Crystal, Symmetry, Case, experiment, Functional, Result
MoReS4, "Pmmn, #59", "isolated sheet, thickness 1 layer", -, rev-vdW-DF2, density of states within about 0.2 eV of the Fermi energy 0.524 states/eV per atom
NiPt, "C2/m, #12", -, "Ni0.5Pt0.5 (alloy, Fm-3m): ordered moment 0.28 μB (for Ni, magnetic diffuse neutron scattering)", DFT (PBE), density of states within about 0.4 eV of the Fermi energy 1.453 states/eV per atom; spin polarization near the Fermi level -42.52 %; largest atomic spin magnetic moment 0.728 μ_B; Drude plasma energy ħω_p averaged over directions 6.929 eV; directionally averaged resistivity–mean free path product 4.939 10⁻¹⁶ Ω m²
zinc-blende CdS, F-43m, "(110) surface, 6.2 Å film", -, DFT-LDA, specific surface energy 0.6 J/m²
GeCSi6, Cm, -, -, r2SCAN meta-GGA, density of states within about 0.4 eV of the Fermi energy 0.046 states/eV per atom; mixing energy relative to GeSi3 and CSi3 in the C2/m structure -9.383 meV atom⁻¹